{"compound": "Li3VO4", "space_group": "Pmn21", "method": "RPBE", "heat of formation [eV per atom]": -2.35}
{"compound": "monoclinic HfO2", "space_group": "P21/c", "system": "+1% biaxial strain in the (001) plane", "method": "PW91", "hole effective mass (harmonic mean over directions) [mₑ]": 2.268, "strain energy [meV/atom]": 2.977, "mean biaxial stress (tension positive) [GPa]": 3.998}
{"compound": "V3Al3B5", "space_group": "P63/mmc", "method": "PBE", "magnetic moment [μB per atom]": 0.00}
{"compound": "Cr5FeSe3Te3", "space_group": "P3m1", "system": "under biaxial strain of -0.5% in the (0001) plane", "method": "r²SCAN", "magnetic moment [μB per atom]": 1.78}
{"compound": "Cs2PdI6", "space_group": "Fm-3m", "method": "PET-MAD-S 1.6+D3(BJ) (machine-learned potential)", "remark": "without LO-TO splitting", "ω_max(Γ) [1/cm]": 202}
{"compound": "Li2PbMgP2O8", "space_group": "P-3", "system": "[11-20] axis strained uniaxially by -0.8%", "method": "PBE", "strain energy [meV/atom]": 0.296, "σ_uniaxial (tensile > 0) [GPa]": -1.004}
{"compound": "Te", "space_group": "C2/m", "method": "r²SCAN", "mean atomic volume [Å³ per atom]": 32.7, "measured": "Te (P3121): volume 33.94 Å³/atom (diffraction)"}
{"compound": "ordered Mg0.25Zn0.75O", "space_group": "C2/m", "method": "LDA", "lowest q = 0 optical phonon frequency ν_opt (minus sign if imaginary) [1/cm]": 135.7}
{"compound": "Cu2O", "space_group": "Pn-3m", "system": "under biaxial strain of -1.2% in the (001) plane", "method": "MACE-MPA-0 (machine-learned potential)", "mean atomic volume [Å³ per atom]": 13.1, "measured": "unstrained Cu2O (Pn-3m): volume 12.97 Å³/atom (diffraction)"}
{"compound": "ZnGeN2", "space_group": "P-6m2", "method": "PBE+D3(BJ)", "heat of formation [eV per atom]": 0.69}
{"compound": "PtSnWSe6", "space_group": "P3m1", "system": "at 1 GPa", "method": "r²SCAN+rVV10", "calculated band gap [eV]": 0.00}
{"compound": "ordered Ga2.5Al2.5C3As", "space_group": "P3m1", "method": "MACE-MPA-0 (machine-learned potential)", "B0 [GPa]": 117}
{"compound": "gray tin (Sn)", "system": "+1.5% biaxial strain in (001), no Poisson relaxation", "method": "WC", "density of electronic states g(E) within roughly 0.2 eV on either side of the Fermi level [states/eV per atom]": 0.095}
{"compound": "GaAl3As2Sb2", "space_group": "P3m1", "method": "r²SCAN", "mean atomic volume [Å³ per atom]": 26.1}
{"compound": "inverse spinel MgGa2O4", "space_group": "Imma", "method": "PBE0@PBE", "calculated band gap [eV]": 5.16}
{"compound": "ordered In0.4Ga0.6P", "space_group": "C2", "method": "vdW-DF", "calculated lowest direct band-gap energy E_dir [eV]": 0.678, "measured": "In0.4Ga0.6P (alloy, F-43m): optical gap 1.85 eV (continuous film 3-3.5 nm thick on GaP(111), ion-implanted and annealed, light absorption edge extrapolation)"}
{"compound": "ordered Hf0.5Ti0.5O2", "space_group": "I-4m2", "system": "strained +0.75% in shear between [110] and [001]", "method": "GW (G0W0 from PBE)", "remark": "doubtful: the cells may differ in a second way, such as a distortion that only some of them made, so their differences needn't come from the stated change", "calculated band gap [eV]": 4.28, "measured": "Hf0.5Ti0.5O2 (orthorhombic, Pbcn): optical gap 3.42 eV (film, as deposited, indirect allowed transition, XPS Hf:Ti 0.48:0.52, optical absorption)"}
{"compound": "Cu2Ge2Se3Te", "space_group": "Pm", "method": "rev-vdW-DF2", "density of electronic states g(E) within roughly 0.2 eV on either side of the Fermi level [states/eV per atom]": 0.434}
{"compound": "fluorite-type SiO2", "space_group": "Fm-3m", "method": "LDA", "calculated band gap [eV]": 1.82, "measured": "SiO2 (phase not stated): band gap 9.0 eV (indirect)"}
{"compound": "SnSi5", "space_group": "P31m", "method": "LDA", "calculated lowest direct band-gap energy E_dir [eV]": 0.335}
{"compound": "L12 Ni3Mn", "space_group": "Pm-3m", "method": "PBE", "C44 [GPa]": 133.6, "maximum local spin moment [μB]": 3.158, "measured": "ordered moment 3.18 μB (Cu3Au type, ordered, for Mn, 298 K, neutron diffraction)"}
{"compound": "CoNiC2O6", "space_group": "R-3", "system": "under biaxial strain of -1.6% in the (10-10) plane", "method": "PBE", "magnetic moment [μB per atom]": 0.10}
{"compound": "Al2CS", "space_group": "R3m", "method": "SevenNet-l3i5+D3(BJ) (machine-learned potential)", "heat of formation [eV per atom]": -0.51}
{"compound": "Cd2SeTe", "space_group": "P-4m2", "method": "PBEsol", "heat of formation [eV per atom]": -0.45}
{"compound": "ordered In0.5Al0.5P", "space_group": "P3m1", "method": "rev-vdW-DF2", "CBM effective mass [mₑ]": 0.36}
{"compound": "WC-type NbN", "method": "vdW-DF-cx", "mean atomic volume [Å³ per atom]": 10.7, "measured": "volume 10.44 Å³/atom (diffraction)"}
{"compound": "InBN2", "space_group": "P3m1", "method": "PBE", "lowest q = 0 optical phonon frequency ν_opt (minus sign if imaginary) [1/cm]": -131.0}
{"compound": "ordered In0.75Al0.25P0.5As0.5", "space_group": "R3m", "method": "TPSS", "remark": "doubtful: it includes the strain energy of another functional's geometry", "heat of formation [eV per atom]": -0.26}
{"compound": "ZrAl", "space_group": "P4/mmm", "system": "[001] axis strained uniaxially by -1.6%", "method": "LDA", "density of electronic states g(E) within roughly 0.2 eV on either side of the Fermi level [states/eV per atom]": 0.749, "average Fermi velocity [10⁵ m/s]": 4.897, "strain energy [meV/atom]": 1.883, "σ_uniaxial (tensile > 0) [GPa]": -2.084}
{"compound": "Mg3Cd3SeTe5", "space_group": "P3m1", "method": "PBEsol", "θD from elastic constants [K]": 169.2}
{"compound": "In4B2P3Sb3", "space_group": "P3m1", "method": "r²SCAN+rVV10", "remark": "doubtful: it includes the strain energy of another functional's geometry", "heat of formation [eV per atom]": 0.03}
{"compound": "Au2ZnSnTe4", "space_group": "I-42m", "method": "PBEsol", "heat of formation [eV per atom]": -0.12}